MoRuTi2N2 (space group Imm2, no. 44) | GGA-PBEsol | formation energy: -0.88 eV atom⁻¹
Al2Ga2N3Sb (space group Cmm2, no. 35) | mBEEF | formation energy: -0.30 eV atom⁻¹
HfScSi (space group Ima2) | HSE | formation energy: -0.65 eV atom⁻¹
FrNa2TaO4 (space group I-42m) | MS1 | formation energy: -2.30 eV atom⁻¹
SnNI (space group P4/nmm, no. 129) | rVV10 | formation energy: 0.14 eV atom⁻¹
Mg4Bi6O13 (space group Amm2) | MACE-MPA-0 (machine-learned potential) | formation energy: -1.78 eV atom⁻¹
SnHgAg2S2Se2 (space group Fmm2, no. 42) | DFT-LDA | formation energy: -0.24 eV atom⁻¹
AlGaSrSe4 (space group P4/nbm, no. 125) | r²SCAN | formation energy: -1.35 eV atom⁻¹
Na3TeO4Cl (space group P-43m, no. 215) | HSE | formation energy: -1.45 eV atom⁻¹
Ag2Ti (space group P4/nmm, no. 129) | PET-MAD-S 1.6 (machine-learned potential) | formation energy: -0.05 eV atom⁻¹
Rh5Pt (space group P-62m, no. 189) | PET-OMat-S (machine-learned potential) | formation energy: 0.04 eV atom⁻¹
ordered InP0.75Sb0.25 (space group Amm2, no. 38) | SOGGA | formation energy: -0.08 eV atom⁻¹
NiCu4 (space group I4/m) | GGA-PBEsol | formation energy: 0.01 eV atom⁻¹
Al3BP3As (space group Pmm2) | DFT-LDA (remark: doubtful: it includes the strain energy of another functional's geometry) | formation energy: -0.36 eV atom⁻¹
AlInSe3 (space group C2/m, no. 12) | DFT-LDA (remark: doubtful: it includes the strain energy of another functional's geometry) | formation energy: -0.58 eV atom⁻¹
InRb2CsCl6 (space group R3, no. 146) | optB88-vdW (remark: doubtful: it includes the strain energy of another functional's geometry) | formation energy: -1.86 eV atom⁻¹
Mn3Mg3Se4Te2 (space group P3m1, no. 156) | r²SCAN (remark: not the ground state) | formation energy: -1.05 eV atom⁻¹
Bi4Pd4Zr3 (space group I-42m, no. 121) | DFT-LDA | formation energy: -0.52 eV atom⁻¹
ZnAg2SiS2TeSe (space group Cm, no. 8) | DFT-LDA | formation energy: -0.36 eV atom⁻¹
Au2La2SbP (space group P3m1, no. 156) | GGA-PBEsol | formation energy: -0.96 eV atom⁻¹
Ga3Ir2 (space group P-3m1, no. 164) | optB88-vdW | formation energy: -0.34 eV atom⁻¹
InPtAl5 (space group P4/mmm) | GGA-PBEsol | formation energy: -0.24 eV atom⁻¹
Cd3ZnSr2Ge2Si2 (space group C2, no. 5) | PET-OMAD-S (machine-learned potential) | formation energy: -0.31 eV atom⁻¹
Mo2Ti2CN3 (space group Imm2, no. 44) | RPA@r²SCAN | formation energy: -0.85 eV atom⁻¹
Na3GaI4 (space group I4/mmm) | DFT-LDA | formation energy: -1.30 eV atom⁻¹
Nb2AlSiGe (space group Imm2) | HSE | formation energy: -0.37 eV atom⁻¹
CdZn4Se4Te (space group Imm2) | MACE-MPA-0+D3(BJ) (machine-learned potential) | formation energy: -0.59 eV atom⁻¹
W3NbPt4 (space group I4/mmm, no. 139) | GGA-PBEsol | formation energy: -0.33 eV atom⁻¹
β-silicon nitride (space group P63/m, no. 176) | BEEF-vdW | formation energy: -1.07 eV atom⁻¹ [experimental value: formation enthalpy -828 kJ/mol (powder, 298.15 K, fluorine combustion calorimetry)]
InAlPdBa (space group R3m, no. 160) | r²SCAN | formation energy: -0.60 eV atom⁻¹
ScLiSe2 (space group P-3m1, no. 164) | rSCAN | formation energy: -1.83 eV atom⁻¹
H4MgCdO4 (space group P1, no. 1) | optB86b-vdW | formation energy: -1.48 eV atom⁻¹